[DFT-HSE06] orthorhombic CaTiO3 [Pnma]: atomic volume = 11.1 A^3/atom; vs measured: volume = 11.18 Å³/atom (diffraction)
[DFT-r2SCAN] Pt4Ca3Ge4 [Immm]: K_0 = 95 GPa